{"formula": "TaTiVZrS8", "sg": "P2/m", "xc": "r2SCAN+D3(BJ)", "magnetization M [μB per atom]": 0.2}
{"formula": "iridium dinitride (IrN2)", "sg": "P2_1/c", "case": "uniaxial strain ε = +0.5% along [010]", "xc": "HSE06 hybrid DFT", "length of lattice vector a [angstrom]": 4.814, "lattice parameter b [angstrom]": 4.910, "lattice parameter c [angstrom]": 4.854, "volumetric mass density [g/cm³]": 13.40, "average distance from each atom to its closest neighbor [angstrom]": 1.622, "shortest Ir nearest-neighbour distance [angstrom]": 2.040}
{"formula": "Sr2FeO3Cl", "sg": "P4/nmm", "case": "on the lattice of Ca2FeO3Cl", "experiment": "unstrained Sr2FeO3Cl (P4/nmm): ordered moment 3.929 μB (for Fe, 4 K, neutron powder diffraction)", "xc": "optB88-vdW", "electronic density of states near the Fermi level (within about 0.4 eV) [states/eV per atom]": 0.384, "degree of spin polarisation around EF [%]": -70.40, "max. atomic spin moment ms [μ_B]": 3.447}
{"formula": "VCr2GaO6", "sg": "R3", "xc": "CHGNet 0.3.0 (machine-learned potential)", "remark": "not the ground state", "arithmetic mean of the Voigt and Reuss shear moduli [GPa]": 54.17, "Hill-averaged Young's modulus [GPa]": 145.7, "elastic modulus C11 [GPa]": 238.7, "elastic modulus C12 [GPa]": 135.7, "elastic modulus C13 [GPa]": 117.0, "elastic modulus C33 [GPa]": 200.3}